Calculated properties

compound; space group; case; theory; result; experiment
cubic SiPF7; P213; element: P; the Bethe-Salpeter equation for an X-ray absorption spectrum (on r2SCAN's bands); BSE absorption cross-section at the first P K-edge peak 1.25 Mb; -
orthorhombic In2TiO5; Pnma; (101) surface plane; r2SCAN; ionisation energy 6.65 eV; -
hexagonal YZnGa; P63mc; (10-13) surface plane; r2SCAN; γ_surf 1.40 J/m2; -
cubic MgHfIr2; Fm-3m; -; r2SCAN; volume per atom 16.0 Å3/atom; -
orthorhombic Cu(BF4)F; Pnma; -; r2SCAN+U+rVV10; volume per atom 11.3 Å3/atom; -
tetragonal CaCu2Si2; I4/mmm; -; r2SCAN; net spin moment 0.00 μ_B/atom; -
monoclinic TiCu3Au; Cm; -; LDA; formation energy -0.19 eV/atom; -
monoclinic BiS2; C2/m; -; r2SCAN+rVV10; net spin moment 0.00 μ_B/atom; -
BaSr7Ga4Nb4O24; P3m1; -; PBE0; formation energy -2.77 eV/atom; -
hexagonal CsSnAs; P63mc; -; r2SCAN; "crystallographic density Dx 5.00 g/cm3; E_compound − E_competing phases 18 meV per atom; cohesive energy per atom 2.75 eV/atom"; -
orthorhombic Hf3ZrB4N; Pmmm; -; PBEsol; "crystallographic density Dx 10.95 g/cm3; E_compound − E_competing phases 14 meV per atom; DOS(EF) 0.18 per eV per atom"; -
C15 LaMg2; Fd-3m; -; r2SCAN; "ω_log (r2SCAN) 8.6 meV; r2SCAN London penetration depth λL in the clean limit 72 nm; r2SCAN superconducting coherence length in the clean limit 381 nm; relative spread of the superconducting gap Δk across the Fermi surface in r2SCAN 30 %; electron–phonon coupling constant times mean square phonon energy 80 meV²"; -
cubic Hf4Ru7As6; Im-3m; -; r2SCAN; "crystallographic density Dx 11.68 g/cm3; E_compound − E_competing phases -27 meV per atom; cohesive energy per atom 5.81 eV/atom; DOS(EF) 0.47 per eV per atom"; -
BaHf(BO3)2; R-3; -; r2SCAN0; volume per atom 12.9 Å3/atom; BaHf(BO3)2 (R3c): volume = 13.00 Å³/atom (295 K, diffraction)
tetragonal ThSnS; P4/nmm; (111) surface plane; r2SCAN+rVV10; work function 3.18 eV; -
tetragonal PrB2C2; P4/mbm; (112) surface plane; r2SCAN; γ_surf 1.77 J/m2; -